First-principles data

PET-OMAD-S (machine-learned potential) gives Hf3CN2 (space group C2/m, no. 12) (remark: without LO-TO splitting) a highest Γ-point phonon frequency of 639 cm^-1.
PET-MAD-S 1.6 (machine-learned potential) predicts that PtCoOSe (space group R3m, no. 160) (remark: without LO-TO splitting) has a highest Γ-point phonon frequency of 623 cm^-1.
MACE-MPA-0 (machine-learned potential) predicts that Ru2Cu3Al5 (space group C2/m, no. 12) (remark: without LO-TO splitting) has a highest Γ-point phonon frequency of 358 cm^-1.
PET-OMat-S (machine-learned potential) predicts that MgLuYAl (space group F-43m, no. 216) (remark: without LO-TO splitting) has a highest Γ-point phonon frequency of 235 cm^-1.
DFT (PBEsol) predicts that AuCuSn2 (space group P-3m1) (remark: without LO-TO splitting) has a highest Γ-point phonon frequency of 211 cm^-1.
PET-OMat-S (machine-learned potential) gives Sb2SeTe2 (space group Pm, no. 6) (remark: without LO-TO splitting) a highest Γ-point phonon frequency of 180 cm^-1. Measurements on Sb2SeTe2 (rhombohedral tetradymite-type, R-3m) find a highest zone-centre phonon of 168 cm⁻¹ (300 K, polarised micro-Raman).
DFT-LDA predicts that ordered Ta0.5Nb0.5N (space group P-6m2, no. 187) (remark: without LO-TO splitting) has a highest Γ-point phonon frequency of 632 cm^-1.
EAM (force field) gives Cu5Al (space group C2/m, no. 12) (remark: without LO-TO splitting) a highest Γ-point phonon frequency of 302 cm^-1.
DFT (PBEsol) predicts that ordered ZnS0.4Se0.4Te0.2 (space group Imm2, no. 44) (remark: without LO-TO splitting) has a highest Γ-point phonon frequency of 302 cm^-1.
DFT-LDA gives ordered PbS0.8Se0.2 (space group I4/mmm, no. 139) (remark: without LO-TO splitting) a highest Γ-point phonon frequency of 222 cm^-1.
MACE-MPA-0 (machine-learned potential) predicts that YScIn2N4 (space group R-3m, no. 166) (remark: without LO-TO splitting) has a highest Γ-point phonon frequency of 491 cm^-1.
EAM (force field) predicts that TiCoNi2Al2 (space group Amm2, no. 38) (remark: without LO-TO splitting) has a highest Γ-point phonon frequency of 312 cm^-1.
PET-OMat-S (machine-learned potential) predicts that AuCuSn8 (space group C222, no. 21) (remark: without LO-TO splitting) has a highest Γ-point phonon frequency of 150 cm^-1.
rev-vdW-DF2 gives BiSbSeTe2 (space group P2/m, no. 10) (remark: without LO-TO splitting) a highest Γ-point phonon frequency of 161 cm^-1.
PET-MAD-S 1.6 (machine-learned potential) predicts that ordered Sn0.5Ge0.5Se0.5Te0.5 (space group R3m, no. 160) (remark: doubtful: it relaxed to a cell whose proportions differ from the given one's by over 8%; without LO-TO splitting) has a highest Γ-point phonon frequency of 177 cm^-1.
PET-OMAD-S (machine-learned potential) gives Ta2WMo2 (space group Fmmm, no. 69) (remark: without LO-TO splitting) a highest Γ-point phonon frequency of 224 cm^-1.
PET-OMat-S (machine-learned potential) gives CaHfNP (space group R3m, no. 160) (remark: without LO-TO splitting) a highest Γ-point phonon frequency of 438 cm^-1.
DFT (PBE) gives MnFeNi2 (space group P4/mmm, no. 123) (remark: without LO-TO splitting) a highest Γ-point phonon frequency of 273 cm^-1.
SevenNet-0 (machine-learned potential) predicts that Ni2GaAl2 (space group P3m1, no. 156) (remark: without LO-TO splitting) has a highest Γ-point phonon frequency of 307 cm^-1.
Stillinger-Weber (force field) predicts that ordered ZnS0.6Se0.2Te0.2 (space group Imm2, no. 44) (remark: without LO-TO splitting) has a highest Γ-point phonon frequency of 452 cm^-1.
PET-OMat-S (machine-learned potential) predicts that MnZnS2 (space group P4/mmm) (remark: without LO-TO splitting) has a highest Γ-point phonon frequency of 257 cm^-1.
SevenNet-l3i5 (machine-learned potential) predicts that TiTaAl4 (space group Amm2, no. 38) (remark: without LO-TO splitting) has a highest Γ-point phonon frequency of 347 cm^-1.
MACE-MPA-0 (machine-learned potential) predicts that PdNiSi2 (space group P21/m, no. 11) (remark: without LO-TO splitting) has a highest Γ-point phonon frequency of 352 cm^-1.
DFT (PBEsol) predicts that Y2Sc2InN5 (space group I4mm, no. 107) (remark: without LO-TO splitting) has a highest Γ-point phonon frequency of 628 cm^-1.